Within BEEF-vdW, Ni2TiIn (Fm-3m) is found to have a volume of 14.6 Å³/atom.

Experimentally, DyVO4 (I41/amd) has a volume of 13.34 Å³/atom (diffraction). DyVO4 (I41/amd) was studied in r2SCAN, where its volume equals 13.2 Å³/atom.

Experimentally, As2O5 (P212121) has a volume of 12.07 Å³/atom (diffraction). Within PET-OMat (a learned potential that was trained on PBE), at its own relaxed structure and not DFT's, As2O5 (P212121) is found to have a volume of 12.9 Å³/atom.

As measured, TlGaSe2 (C2/c) has a volume of 28.00 Å³/atom (diffraction). monoclinic TlGaSe2 (C2/c) was studied in PBE0, where its volume equals 29.3 Å³/atom.

In experiments on Cu (Fm-3m), the volume is 11.60 Å³/atom (diffraction). cubic Cu (Fm-3m) was studied in PBE, where its volume equals 11.9 Å³/atom.

As measured, NiSe2 (Pa-3) has a volume of 17.65 Å³/atom (diffraction). Within LAK, pyrite-type NiSe2 is found to have a volume of 19.9 Å³/atom.

In the lab, Cd12Ge17B8O58 (P-4) shows a volume of 11.02 Å³/atom (293 K, diffraction). Within vdW-DF3-opt2, tetragonal Cd12Ge17B8O58 (P-4) is found to have a volume of 11.2 Å³/atom.

monoclinic Sn2K2S5 (C2/c) was studied in RPBE, where its volume equals 29.8 Å³/atom.